[r2SCAN+rVV10] NiMn2Cr2Se6 (space group P-3m1) (remark: the magnetic order is undecided): magnetization M = 1.27 Bohr magnetons per atom
[DFT-PBE] LaBiBr₆ (space group R3): formation enthalpy = -1.39 eV atom⁻¹
[DFT-HSE06] Ca2TiO4 (space group Fd-3m): formation enthalpy = -3.13 eV atom⁻¹
[DFT-r2SCAN] La₅AsTe₃ (space group P6₃/mcm): magnetization M = 0.00 Bohr magnetons per atom
[DFT-r2SCAN] YFeO₂ (space group R3̄m): site magnetic moment (max.) = 2.67 μ_B, magnetization = 0.00 T
[DFT-PBE] Hf₃N₄ (trihafnium tetranitride) (space group P2/m): mean atomic volume = 16.0 Å^3/atom; vs expt.: Hf3N4 (I-43d): volume 10.75 Å³/atom (diffraction)
[PBEsol+DMFT at 600 K with J = 0.4 eV, paramagnetic] O'3-NaNiO2 (space group C2/m), j: 0.4, double counting: following, kelvin: 600: paramagnetic DMFT band gap = 0.5 eV, largest persistent on-site moment along one axis in the paramagnetic DMFT solution = 0.9 μ_B, max. local √⟨m_z²⟩ (DMFT) = 1.25 μ_B
[DFT-HSE06] Ra₂BiTaO₆ (space group I4/mmm): calculated direct band gap = 4.04 eV, mass per unit volume = 9.57 g/cm3, decomposition energy (negative if stable) = 10 meV per atom
[DFT-r2SCAN] YbGa4 (space group C2/m): mass per unit volume = 7.76 g/cm3, decomposition energy (negative if stable) = -7 meV per atom, cohesive energy of the solid = 3.10 eV atom⁻¹, DOS at E_F = 0.24 per eV per atom
[DFT-r2SCAN] UAuSi (space group P-6m2): site magnetic moment (max.) = 2.53 μ_B, magnetization = 0.00 T, abs((N_↑ − N_↓)/(N_↑ + N_↓)) at E_F = 0.0 %, energy change from FM to the most stable non-FM ordering = -34 meV per magnetic atom
[DFT-HSE06] YAlWO6 (space group P312): calculated bandgap = 4.55 eV
[DFT-r2SCAN] ScInSe₂ (space group R3̄m): calculated bandgap = 0.37 eV
[r2SCAN+rVV10] LaRuAsO (space group P4/nmm): formation enthalpy = -2.11 eV atom⁻¹
[r2SCAN+D4] IrSeBr (space group F-43m): mean atomic volume = 24.4 Å^3/atom
[DFT-HSE06] BaP2N4 (space group Imm2): calculated bandgap = 5.07 eV
[r2SCAN+U] vacancy-ordered double perovskite caesium hexachloromolybdate(IV): magnetization M = 0.22 Bohr magnetons per atom